Computed values

Calculations on Cu3IrIn8 (Pm-3m) (at 1.5 GPa) with HISS yield a volume of 20.6 Å³ per atom.
With r²SCAN-L, we obtain for Sr2Zn3Al5 (P-4m2) (-3% (110) biaxial strain) a volume of 20.1 Å³ per atom.
With PET-OMAD-S (machine-learned potential), we obtain for WC-type MoC a volume of 10.2 Å³ per atom.
With MACE-MPA-0 (machine-learned potential), we obtain for CoNiAs (P4/nmm) a volume of 12.5 Å³ per atom.
With SG4, we obtain for Sn7S2Se2Te3 (R-3m) (-1.2% (0001) biaxial strain) a volume of 26.7 Å³ per atom.
With PBEsol, we obtain for SrCuO2 (Cmmm) a volume of 13.9 Å³ per atom.
With PBEsol, we obtain for ScMnAsO (P4/nmm) (↑↓↑↓ spin order) a volume of 14.3 Å³ per atom.
With PBEsol, we obtain for PbGe7SeTe7 (Cm) (-3% strain applied along the [100] axis) a volume of 26.6 Å³ per atom.
Calculations on CrPd9Au2 (I4/mmm) with PBEsol yield a volume of 14.8 Å³ per atom.
With PBEsol, we obtain for TeSe (Fm-3m) a volume of 26.1 Å³ per atom.
With PBEsol, we obtain for Nb2V3Mo2 (R-3m) a volume of 14.9 Å³ per atom.
With r²SCAN, we obtain for In4AlNSb4 (R3m) a volume of 30.2 Å³ per atom.
With SevenNet-0 (machine-learned potential), we obtain for BC2V6 (R-3) a volume of 11.1 Å³ per atom.
With SevenNet-0 (machine-learned potential), we obtain for Y2FeAu (P4/mmm) (+1.5% (001) biaxial strain) a volume of 22.2 Å³ per atom.
With HISS, we obtain for alpha-YC2 a volume of 13.8 Å³ per atom. When it is measured, the volume is 13.95 Å³/atom (diffraction).
Calculations on W2FePt9 (P4/mmm) with PET-OMat-S (machine-learned potential) yield a volume of 15.4 Å³ per atom.
Calculations on TlHF2 (P6_3/mmc) with PBEsol yield a volume of 19.2 Å³ per atom.
With LDA, we obtain for CeAu2Si2 (I4/mmm) a volume of 18.2 Å³ per atom. In experiments on CeAu2Si2 (I4/mmm), the volume is 19.16 Å³/atom (diffraction).
Calculations on Ta6W (C2/m) with SevenNet-l3i5 (machine-learned potential) yield a volume of 18.0 Å³ per atom.
Calculations on Sc4GeSe3 (Pmmm) with PET-OMAD-S (machine-learned potential) yield a volume of 19.8 Å³ per atom.
With PBEsol, we obtain for Mn2Pd4InAs (R-3m) a volume of 15.2 Å³ per atom.
With PBEsol, we obtain for Lu5BiSe4 (Immm) a volume of 22.9 Å³ per atom.
Calculations on Al3Y3AgCuZn (P-6) with r²SCAN yield a volume of 20.1 Å³ per atom.
Calculations on Cu4Al (P213) (+1% biaxial strain in the (110) plane) with EAM (force field) yield a volume of 13.2 Å³ per atom.